Compound	Space group	Functional	Remark	Result	measured
Al2SnO5	C2/c	HSE06	-	calculated smallest valence-to-conduction band separation at the same k-point 5.27 eV; calculated E_gap with SO coupling 5.23 eV	-
monoclinic SnSe2S	P21/m	r2SCAN+rVV10	-	calculated smallest valence-to-conduction band separation at the same k-point 0.55 eV	-
Lu4Zr3O12	P-1	HSE06	-	calculated smallest valence-to-conduction band separation at the same k-point 5.91 eV	-
orthorhombic BiVO4	-	HSE06	-	calculated smallest valence-to-conduction band separation at the same k-point 3.66 eV	-
orthorhombic Cu2CdGeTe4	Pmn21	HSE06	-	calculated smallest valence-to-conduction band separation at the same k-point 0.82 eV	-
Hg3SeS2	C2	HSE06	-	calculated smallest valence-to-conduction band separation at the same k-point 2.09 eV	-
monoclinic ZrS3	P21/m	HSE06	-	calculated smallest valence-to-conduction band separation at the same k-point 2.06 eV; calculated E_gap with SO coupling 1.98 eV	smallest direct gap = 2.57 eV (ZrSe3 type, single crystal, E perpendicular to b, optical absorption), optical gap = 2.0 eV (rounded literature value)
LiH2SeI	P21	optB86b-vdW	-	calculated smallest valence-to-conduction band separation at the same k-point 3.67 eV	-
hexagonal BaNb4O11	P6322	HSE06	-	calculated smallest valence-to-conduction band separation at the same k-point 4.31 eV; calculated E_gap with SO coupling 4.07 eV	-
tetragonal BaY2PdO5	P4/mbm	HSE06	-	calculated smallest valence-to-conduction band separation at the same k-point 4.06 eV	-
triclinic KSb2Se4	P-1	HSE06	-	calculated smallest valence-to-conduction band separation at the same k-point 1.99 eV; calculated E_gap with SO coupling 1.62 eV	-
monoclinic CsGaP	C2/m	HSE06	-	calculated smallest valence-to-conduction band separation at the same k-point 1.36 eV; calculated E_gap with SO coupling 0.91 eV	-
cubic Y2Mn2O7	Fd-3m	HSE06	-	calculated smallest valence-to-conduction band separation at the same k-point 2.76 eV	-
monoclinic AgCdBr3	P21	HSE06	-	calculated smallest valence-to-conduction band separation at the same k-point 3.10 eV	-
tetragonal Cu2BeGeSe4	I-4	HSE06+D3	-	calculated smallest valence-to-conduction band separation at the same k-point 1.72 eV; calculated E_gap with SO coupling 1.55 eV; mass density 5.58 g/cc; E_hull (compound itself excluded from the hull) -13 meV per atom	-
Y2CI2	P-3m1	r2SCAN+rVV10	-	calculated smallest valence-to-conduction band separation at the same k-point 1.15 eV	-
trigonal ordered MoTe1.5Se0.5	P3m1	HSE06	-	calculated smallest valence-to-conduction band separation at the same k-point 1.18 eV; calculated E_gap with SO coupling 0.98 eV	-
ilmenite-type ZnSnO3	-	r2SCAN	-	calculated smallest valence-to-conduction band separation at the same k-point 2.27 eV	band gap = 3.7 eV (powder, optical absorption)
rhombohedral Na2Hf(OH)6	R-3	HSE06	-	calculated smallest valence-to-conduction band separation at the same k-point 6.56 eV	-
rhombohedral TbCu3Te3	R-3	HSE06	4f levels left out	calculated smallest valence-to-conduction band separation at the same k-point 1.78 eV	-
orthorhombic Ca2SnO4	Pbca	r2SCAN	-	calculated smallest valence-to-conduction band separation at the same k-point 3.76 eV	Ca2SnO4 (Pbam): band gap = 5.05 eV
monoclinic KTlCO3	C2/m	HSE06	-	calculated smallest valence-to-conduction band separation at the same k-point 3.69 eV	-
rhombohedral CdIn4As4Se	R3m	r2SCANh	-	calculated smallest valence-to-conduction band separation at the same k-point 0.54 eV; mass density 5.57 g/cc; E_hull (compound itself excluded from the hull) 8 meV per atom	-
tetragonal Hf2ZrGeO8	I-42m	HSE06	-	calculated smallest valence-to-conduction band separation at the same k-point 6.08 eV	-